DFT results

| crystal | space group | case | theory | remark | atomic volume [A^3/atom] | experimental value |
|---|---|---|---|---|---|---|
| tetragonal magnesium boron nitride | P4/mmm | +3% (001) biaxial strain | vdW-DF-cx | - | 11.3 | unstrained Mg3BN3 (P63/mmc): volume = 12.46 Å³/atom (diffraction) |
| Ba2SnOS3 | Immm | - | PBEsol+U | - | 23.7 | - |
| orthorhombic AgAlSeTe | I212121 | - | LDA | - | 26.5 | - |
| cubic diamond (carbon) | - | ε_[110] = -1.5%, uniaxial | AM05 | - | 5.5 | unstrained C (Fd-3m): volume = 5.67 Å³/atom (323 K, diffraction) |
| hexagonal SiGe | P63mc | - | r2SCAN | - | 21.3 | - |
| trigonal KNaTeBr6 | P312 | ε_[11-20] = -0.5%, uniaxial | r2SCAN | - | 36.6 | - |
| AgInTe2 | I-42d | at 1.5 GPa | rMS-RPBEl | - | 33.1 | AgInTe2 (I-42d) at ambient pressure: volume = 33.02 Å³/atom (diffraction) |
| cubic spinel cadmium indate | - | +1% (110) biaxial strain | PBEsol | - | 14.0 | unstrained CdIn2O4 (Fd-3m): volume = 13.75 Å³/atom (diffraction) |
| rhombohedral Cr3N2 | R-3m | - | LDA | - | 8.4 | - |
| tetragonal diplatinum silicide | I4/mmm | -1.2% (100) biaxial strain | PET-OMAD-S (machine-learned potential) | - | 15.1 | unstrained Pt2Si (I4/mmm): volume = 15.49 Å³/atom (diffraction) |
| monoclinic Ca2O2BrCl | C2/m | - | LDA | - | 19.0 | - |
| Be2ZnCdS4 | Pc | - | HSEsol | - | 17.5 | - |
| hexagonal Ti6GaSn2 | P-62m | - | PET-MAD-S 1.6 (machine-learned potential) | - | 18.2 | - |
| rhombohedral Zn2SSe | R3m | - | optB88-vdW | - | 22.1 | - |
| MnS | I-4m2 | - | MACE-MPA-0 (machine-learned potential) | doubtful | 22.8 | MnS (F-43m): volume = 21.95 Å³/atom (diffraction) |
| monoclinic HgZnCdSe3 | Cc | - | r2SCAN | - | 26.8 | - |